1. WMoN2 in P3m1, -4.5% biaxial strain in the (0001) plane: WC mean density of states in a window of roughly ±0.2 eV centred on EF 0.636 states/eV per atom
2. Ta2O5 in Cmmm: r2SCAN (remark: without LO-TO splitting) highest-frequency Γ mode without LO–TO splitting 859 cm^-1
3. WPtS4 in C2/m: PBE+D3(BJ) atomic volume 18.2 Å³ per atom
4. SiGe in P3m1, +1.5% uniaxial strain along [0001]: PET-OMat-S (machine-learned potential) (remark: without LO-TO splitting) highest-frequency Γ mode without LO–TO splitting 464 cm^-1 [experimental value: Si0.5Ge0.5 (diamond-type random alloy, Fd-3m): highest zone-centre phonon 490 cm⁻¹ (film, 300 K, Raman scattering)]
5. Ti2ZrS6 in P-3m1: r2SCAN+D3(BJ) formation energy -1.64 eV per atom
6. AlB2-type NbB2: PBEsol ρ × λ (directional average) 6.040 10⁻¹⁶ Ω m², product of resistivity and electron mean free path in the ab plane 6.195 10⁻¹⁶ Ω m², ρ0λ along c 5.753 10⁻¹⁶ Ω m², Poisson's ratio (Voigt–Reuss–Hill average) 0.204, polycrystalline P-wave velocity 9.281 km s⁻¹, isotropic aggregate VS 5.660 km s⁻¹
7. Ge2NCl in Pmn21: HSE06@PBE calculated band gap 1.26 eV
8. NiAuPd2In2 in P3m1: SevenNet-0 (machine-learned potential) formation energy -0.34 eV per atom